Simulation summary

Within r2SCAN meta-GGA, a neutral Cr vacancy (4-fold site) in LiCr3O8 [Pnnm] (48-atom cell) (remark: not the ground state) is found to have a mean outward NN displacement Δr around the defect of -0.148 Å and a greatest distance moved by any host atom of 1.069 Å.
In experiments on bulk AgCl (Fm-3m), the smallest direct gap is 5.1 eV (roughly, at an unstated temperature, from the absorption edge). B1 silver monochloride(0 0 1) (slab thickness = 11.2 Å) was studied in GGA-PBE, where its computed minimum direct band gap equals 2.224 eV.